Crystal & Space group & Functional & Remark & Result & measured \\
\hline
rock-salt NaF & - & PBE+D3 & - & isotropic shear modulus 32.8 GPa; isotropic Young's modulus 80.8 GPa; isotropic Poisson's ratio 0.232; elastic constant C11 109 GPa; elastic constant C12 20.8 GPa; elastic constant C13 20.8 GPa & shear modulus 31 GPa (cubic, polycrystal, 293 K), Young's modulus 76 GPa, Poisson's ratio 0.24 (cubic, 293 K, polycrystal average from single-crystal data), C11 97 GPa, C12 24 GPa (single crystal, 298 K, adiabatic) \\
Eu & Im$\bar{3}$m, No. 229 & vdW-DF3-opt2 & - & isotropic shear modulus 9.71 GPa; isotropic Young's modulus 24.4 GPa; isotropic Poisson's ratio 0.258; elastic constant C11 21.0 GPa; elastic constant C12 14.7 GPa; elastic constant C13 14.7 GPa & Eu (bcc, Im-3m): shear modulus 7.9 GPa (300 K), Young's modulus 18.2 GPa (298 K), Poisson's ratio 0.167 \\
C15 Ru$_2$La & - & revPBE & - & spin moment of La 0.00 μB; spin moment of Ru 0.00 μB & - \\
CoZr$_2$ & I4/mcm, No. 140 & B3LYP & - & volume 19.6 Å³/atom & volume 18.62 Å³/atom (diffraction) \\
MgB$_4$ & Pnma, No. 62 & revPBE+D3 & - & lattice constant a 5.356 Å; lattice constant b 4.345 Å; lattice constant c 7.382 Å & a = 5.464, b = 4.428, c = 7.472 Å (diffraction, on the paper's own axes) \\
cubic TiSrO$_3$ & - & HSEsol & - & formation energy -3.39 eV/atom & formation enthalpy -398.9 kcal/mol, or -3.46 eV/atom \\
PbF$_2$ & Fm$\bar{3}$m, No. 225 & OFR2 & - & longitudinal speed of sound 3.71 km/s; transverse speed of sound 1.71 km/s; Debye temperature 223 K & longitudinal speed of sound 3.407 km/s (fluorite, 298 K, Hill average of single-crystal elastic constants, resonance), transverse speed of sound 1.72 km/s (fluorite, polycrystal), Debye temperature 230 K (fluorite, low-temperature limit) \\
Na2Te & Fm-3m & PBE0 & - & formation energy -1.07 eV/atom & formation enthalpy -84 kcal/mol (298 K) \\
zinc-blende CuCl & - & r2SCAN meta-GGA & of the electrons alone, at long wavelengths & refractive index 2.12; birefringence 0.000 & refractive index 1.9727 (cubic, single crystal, at 589 nm, 298 K) \\
calcite-type GaBO$_3$ & R$\bar{3}$c, No. 167 & AM05 & - & lattice constant a 4.589 Å; lattice constant c 14.232 Å & a = 4.566, c = 14.176 Å (single crystal, 100 K, single-crystal X-ray diffraction) \\
sursassite Mn$_2$Al$_3$Si$_3$O$_{14}$H$_3$ & - & rVV10 & - & isotropic shear modulus 74.3 GPa; isotropic Young's modulus 188 GPa; isotropic Poisson's ratio 0.266; elastic constant C11 212 GPa; elastic constant C12 87.8 GPa; elastic constant C13 83.0 GPa & - \\
ScNi & Pm-3m & RPBE & - & lattice constant a 3.203 Å & a = 3.171 Å (polycrystal, X-ray diffraction) \\